1. monazite-type BiPO4 in P21/c: HSE06 calculated least direct gap 5.42 eV, calculated band gap with spin-orbit coupling 4.62 eV, calculated least direct gap with spin-orbit coupling 4.71 eV; vs experimental value: band gap = 3.92 eV (powder, diffuse reflectance)
2. Fe3Rh4Ge in P4/mmm: r2SCAN bulk modulus 219 GPa
3. CsAgCo2Cl6 in C2/c: r2SCAN+U+rVV10 electrons per atom (filled shells, Cl 3p) 5.6, band centre from the valence band top (filled shells, Cl 3p) -2.75 eV
4. CUBICON-type Na3VP3O9N: r2SCAN+U volume 12.3 Å³/atom; vs experimental value: volume = 12.40 Å³/atom (298 K, diffraction)
5. Ag2CrV2S6 in C2/m: r2SCAN distance to the next valence band of its spin 0.18 eV
6. Ag2TeS3 in Cc: r2SCAN electron density of states mass 0.97 m_e, effective density of conduction states at 300 K 2.4e+19 per cm³, distance to the next conduction band 0.19 eV, hole mass 1.9 m_e, hole density of states mass 3.2 m_e, effective density of valence states at 300 K 1.4e+20 per cm³
7. K3In2Bi2 in Immm: r2SCAN+rVV10 interband ε2 (3 eV) 11, interband ε2 (5 eV) 3.6
8. La2Sc2Bi2P in I4/mmm: r2SCAN+rVV10 colour CIELAB (L*) 67, colour CIELAB (a*) -1, colour CIELAB (b*) 1, colour CIELAB (C*) 1